Simulation summary

Calculations on trigonal Lu2ZnS4 (P3m1, #156) with HSE yield a theoretical smallest direct gap of 1.96 eV and a theoretical fundamental gap including spin–orbit effects of 1.91 eV. As measured, Lu2ZnS4 (olivine type, Pnma) has a band gap of 3.7 eV.
With r2SCANh, we obtain for rhombohedral TlLaS2 (R-3m, #166) a theoretical smallest direct gap of 3.43 eV, a crystallographic density D_x of 5.75 g/cm^3 and an energy relative to competing phases of -2 meV/atom.
With HSE, we obtain for rhombohedral Bi2Te3 (R-3m) a theoretical smallest direct gap of 0.86 eV. Experimentally, Bi2Te3 (R-3m) has a smallest direct gap of 0.18 eV.
With HSEsol, we obtain for orthorhombic Sr3AgHBrF3 (Imm2, #44) a theoretical smallest direct gap of 2.09 eV, a crystallographic density D_x of 4.63 g/cm^3 and an energy relative to competing phases of 124 meV/atom.
With HSE, we obtain for monoclinic Bi2(CO3)3 (Cm, #8) a theoretical smallest direct gap of 4.35 eV.
Calculations on ZnBeP2ON4 (Cmc21) with HSE yield a theoretical smallest direct gap of 4.23 eV.
With HSE, we obtain for cubic CdTe (Pm-3n, #223) a theoretical smallest direct gap of 1.53 eV. When CdTe (zinc blende, F-43m) is measured, the band gap is 1.5 eV.
With r2SCAN+U, we obtain for monoclinic FeF4 (C2/c, #15) a theoretical smallest direct gap of 1.86 eV.
With HSE, we obtain for orthorhombic K2InGaSn4 (P2_12_12_1, #19) a theoretical smallest direct gap of 1.19 eV.
With HSE, we obtain for In3Ir5S12 (C2/c) a theoretical smallest direct gap of 1.54 eV.
Calculations on cubic Mg4P6ON12 (I-43m, #217) with HSE yield a theoretical smallest direct gap of 5.58 eV.
Calculations on orthorhombic Be2PH (Cmcm, #63) with HSEsol yield a theoretical smallest direct gap of 2.10 eV, a crystallographic density D_x of 1.74 g/cm^3 and an energy relative to competing phases of 35 meV/atom.
Calculations on BaNbO2N (Pmc21) with HSE yield a theoretical smallest direct gap of 2.78 eV.
Calculations on monoclinic Ba3ScBi3 (C2/m, #12) with r2SCANh yield a theoretical smallest direct gap of 1.55 eV, a crystallographic density D_x of 5.87 g/cm^3 and an energy relative to competing phases of 40 meV/atom.
Calculations on triclinic C16H20B2N2 (P-1, #2) with HSE yield a theoretical smallest direct gap of 2.54 eV.
Calculations on ZnIn2Ga2O7 (P63mc) with HSE yield a theoretical smallest direct gap of 3.01 eV and a theoretical fundamental gap including spin–orbit effects of 3.00 eV. In experiments on ZnIn2Ga2O7 (amorphous), the band gap is 3.3 eV (film, nominal composition from sputtering target).
Calculations on monoclinic NO2F (Cc, #9) with HSE yield a theoretical smallest direct gap of 6.94 eV.
Calculations on SrMgCd2O4 (Pmn21) with HSE yield a theoretical smallest direct gap of 2.86 eV and a theoretical fundamental gap including spin–orbit effects of 2.80 eV.
With HSE, we obtain for monoclinic Ca2ZnAs2 (Pm, #6) a theoretical smallest direct gap of 0.59 eV.
With HSE, we obtain for Na3AgGeTe4 (P-43n) a theoretical smallest direct gap of 1.51 eV.
Calculations on triclinic TeSe2 (P-1, #2) with r2SCAN+rVV10 yield a theoretical smallest direct gap of 0.44 eV.
Calculations on cubic pyrochlore Pb2Ta2O7 with r2SCANh yield a theoretical smallest direct gap of 2.57 eV, a theoretical fundamental gap including spin–orbit effects of 2.49 eV, a crystallographic density D_x of 9.64 g/cm^3 and an energy relative to competing phases of 76 meV/atom.
With HSE, we obtain for orthorhombic AgMg2ScS4 (Cmmm, #65) a theoretical smallest direct gap of 2.79 eV.
Calculations on TlAgMn3Te4 (Ima2) with HSE yield a theoretical smallest direct gap of 2.08 eV and a theoretical fundamental gap including spin–orbit effects of 1.77 eV.
Calculations on monoclinic (SF3)(BF4) (P2_1/m, #11) with HSE06+D3 yield a theoretical smallest direct gap of 7.55 eV, a crystallographic density D_x of 2.40 g/cm^3 and an energy relative to competing phases of -14 meV/atom.
With HSE, we obtain for triclinic GaVO4 (P-1, #2) a theoretical smallest direct gap of 4.78 eV.
With r²SCAN, we obtain for monoclinic Ba3GaN3 (P2_1/c, #14) a theoretical smallest direct gap of 1.75 eV.
With r²SCAN, we obtain for γ-MgAgSb a theoretical smallest direct gap of 0.70 eV.
With r2SCAN+rVV10, we obtain for tetragonal InAl4Sb5 (I-4, #82) a theoretical smallest direct gap of 1.69 eV.
With HSE, we obtain for hexagonal GeI2 (P6_3/mmc, #194) a theoretical smallest direct gap of 2.81 eV. When GeI2 (P-3m1) is measured, the band gap is 2.59 eV (optical measurement).
With HSE, we obtain for orthorhombic Mg2HgCdS4 (Pmn2_1, #31) a theoretical smallest direct gap of 2.69 eV.
Calculations on orthorhombic MgGa2GeN4 (Cmc2_1, #36) with HSE yield a theoretical smallest direct gap of 3.34 eV and a theoretical fundamental gap including spin–orbit effects of 3.34 eV.